Li2ZrO3 in Cmmm, No. 65
functional: HSE06
computed bandgap: 5.2 eV
experiment: Li2ZrO3 (C2/c): smallest direct gap 5.5 eV (powder, UV-vis diffuse reflectance)

Fe4Al3Si in P4/mmm, No. 123
functional: TM
computed bandgap: 0.0 eV

YPt2Cu2 in I4/mmm, No. 139
functional: mTASK
computed bandgap: 0.0 eV

YIr3(100) surface in C2/m, No. 12, film thickness 12.9 Å
functional: r2SCAN+rVV10
computed bandgap: 0.0 eV
experiment: bulk YIr3 (R-3m): band gap 0 eV (a metal, no gap)